Calculated properties

TaSiC2 (R3m), (11-20) surface, 9.6 Å film / DFT-PBEsol / density of states N(E) averaged over approximately E$_{F}$ ± 0.2 eV 0.253 states/eV per atom
Sn2Si3Ge5 (R3m) / DFT-PBEsol / heat of formation 0.08 eV atom⁻¹
dolomite-type BaB$_{2}$TiO$_{6}$, Sb substitutional on Ti (SbTi), site fraction 1/4 / LAK (remark: doubtful: it includes the strain energy of another functional's geometry) / substitutional energy 6.98 eV
thortveitite-type zinc diphosphate / DFT-PBE / V/N 11.2 Å³ per atom; vs experiment: Zn2P2O7 (C2/c): volume 11.02 Å³/atom (350 K, diffraction)
BiAlO$_{3}$ (100) (C2/m), 11.8-Å-thick slab / PET-MAD-S 1.6+D3(BJ) (machine-learned potential) / γ$_{surf}$ 0.43 J/m^2
NaAg$_{3}$Li$_{4}$Se$_{4}$ (P$\bar{4}$3m) / PET-OMat-S (machine-learned potential) / Hill shear modulus 12.60 GPa / Hill-averaged Young's modulus 34.22 GPa / highest phonon frequency at q = 0 for the cell used in the calculation 289.3 cm-1 / energy of mixing ΔE$_{mix}$ (reference states: NaLiSe and AgLiSe, both in space group F$\bar{4}$3m) 4.154 meV per atom
η2-AlCu (C2/m), Zn substitutional on Cu (ZnCu) (site 3 of 3), site fraction 1/15 / DFT-PBEsol / density of states N(E) averaged over approximately E$_{F}$ ± 0.4 eV 0.207 states/eV per atom
VReSi₄, film, in (100) orientation,, thickness ≈ 8 Å, indexed as {001} in the underlying tetragonal cell, Sn substituted for the outermost Si / DFT-PBE / work function Φ 4.68 eV
In$_{3}$PAs$_{2}$ (Imm2) / AM05 / calculated energy gap between occupied and unoccupied states 0.033 eV
GeSiO4 (Cmmm), neutral O vacancy (next to 2 Ge and 1 Si), 24-atom cell / DFT-PBEsol / average outward breathing displacement of the defect's nearest neighbours -0.076 Å / maximum host-atom displacement Δr$_{max}$ 0.167 Å
AgAl (P-6m2), neutral Al interstitial, under +0.8% of biaxial strain in the (0001) plane, 36-atom cell, Ag-rich / DFT (LDA) (remark: doubtful: it includes the strain energy of another functional's geometry) / defect formation energy 3.23 eV
Mg$_{2}$LaNi (001) (Cmcm), 4.1-Å-thick slab / DFT-PBEsol / mean nearest-neighbour (NN) spacing 2.689 Å / film thickness t from the outermost nuclear positions 3.110 Å / shortest nearest-neighbor distance 2.670 Å